Simulation summary

BaCaPH in P63mc / DFT-r2SCAN / cell volume per atom 26.9 A^3/atom
NbCo5 in Cmmm / DFT-PBEsol / cell volume per atom 11.3 A^3/atom
Zr2PtSi2 in Immm / r²SCAN+SOC / cell volume per atom 16.9 A^3/atom
vanadium diantimonide in I4/mcm, biaxially strained by -1% in the (110) plane / DFT (LDA) / cell volume per atom 18.9 A^3/atom [observed: unstrained VSb2 (I4/mcm): volume = 20.18 Å³/atom (293 K, diffraction)]
Ga3AlN3P in R3m / PET-OMat-S (machine-learned potential) / cell volume per atom 13.6 A^3/atom
KGaGeSeS3 in P1 / DFT-PBEsol / cell volume per atom 27.2 A^3/atom
Co2HfGa in P4/mmm / HSE12 / cell volume per atom 13.3 A^3/atom
delafossite LaCuO2, biaxially strained by -2.4% in the (0001) plane / DFT-HSE06 / cell volume per atom 17.5 A^3/atom [observed: unstrained LaCuO2 (R-3m): volume = 18.10 Å³/atom (diffraction)]